Simulation summary

Within AM05+U, shandite (Ni3Pb2S2) (+1% biaxial strain in the (0001) plane) is found to have an energy relative to the unstrained cell of 0.875 meV/atom and a mean in-plane stress, positive in tension of 1.126 GPa. TiSnS4 (space group P3m1) (at 1.5 GPa) was studied in PBE+D3(BJ), where its lattice constant a equals 3.508 Å, its lattice constant c equals 11.16 Å, its density equals 4.115 g/cm³, its mean distance to the nearest neighbour equals 2.487 Å, its shortest distance from Ti to its first shell of neighbours equals 2.437 Å and its longest distance from Ti to its first shell of neighbours equals 2.443 Å. Within PBE+D3, wurtzite gallium mononitride (space group P6_3mc, no. 186) (+1.5% biaxial strain in the (11-20) plane) is found to have a volume of 12 Å³/atom. When unstrained GaN (P63mc) is measured, the volume is 11.52 Å³/atom (diffraction). ZrTi2N3 (space group P-3m1, no. 164) (P3m1 order with 33% unlike pairs) was studied in GGA-PBE, where its density of states within about 0.4 eV of the Fermi level equals 0.373 states/eV per atom. Within r²SCAN, YInAl2N4 (space group C2/m, no. 12) is found to have a mean electron effective mass of 0.52 m_e. RbNaBi2O4 (space group C2, no. 5) was studied in SevenNet-0+D3(BJ) (machine-learned potential) (remark: doubtful: it relaxed to a cell whose proportions differ from the given one's by over 8%), where its shear modulus (Hill average) equals 15.21 GPa, its Young's modulus (Hill average) equals 38.70 GPa, its Poisson's ratio (Hill average) equals 0.273, its longitudinal speed of sound in a polycrystal equals 2.754 km/s, its transverse speed of sound in a polycrystal equals 1.540 km/s and its elastic Debye temperature equals 190.9 K. TiWO5 (space group I4mm, no. 107) was studied in vdW-DF (remark: doubtful), where its mean electron effective mass equals 0.39 m_e. A sheet of Ga2TeSe (+0.5% biaxial strain in its plane) was studied in HSE, where its calculated smallest direct gap equals 1.979 eV. Within r²SCAN, SnSiO4 (space group Pc) (+4.5% biaxial strain in the (001) plane) is found to have a volume of 18 Å³/atom. IrCu2 (space group I4/mmm, no. 139) was studied in AM05, where its volume equals 12 Å³/atom. Pb2ZrSnO6 (space group P4mm, no. 99) (-0.5% biaxial strain in the (110) plane) was studied in PET-MAD-S 1.6 (machine-learned potential), where its energy relative to the unstrained cell equals 0.591 meV/atom and its mean in-plane stress, positive in tension equals -1.353 GPa. beta-diplatinum silicide (-2.4% biaxial strain in the (0001) plane) was studied in PW91, where its density of states within about 0.2 eV of the Fermi level equals 0.219 states/eV per atom, its energy relative to the unstrained cell equals 10.87 meV/atom and its mean in-plane stress, positive in tension equals -5.230 GPa. A sheet of zirconium disulphide was studied in HSEsol, where its ionization energy equals 7.0 eV. Within rev-vdW-DF2, GeSi2C2 (space group Imm2, no. 44) is found to have a formation energy of 0.6 eV/atom. Within MACE-MPA-0 (machine-learned potential), SnGe2SiO8 (space group C2/m, no. 12) (+0.5% biaxial strain in the (001) plane) is found to have an energy relative to the unstrained cell of 0.588 meV/atom and a mean in-plane stress, positive in tension of 1.893 GPa. 4H-PbI2 (space group P63mc) was studied in rev-vdW-DF2, where its lowest optical phonon at the zone centre (negative if imaginary) equals 15.02 cm⁻¹.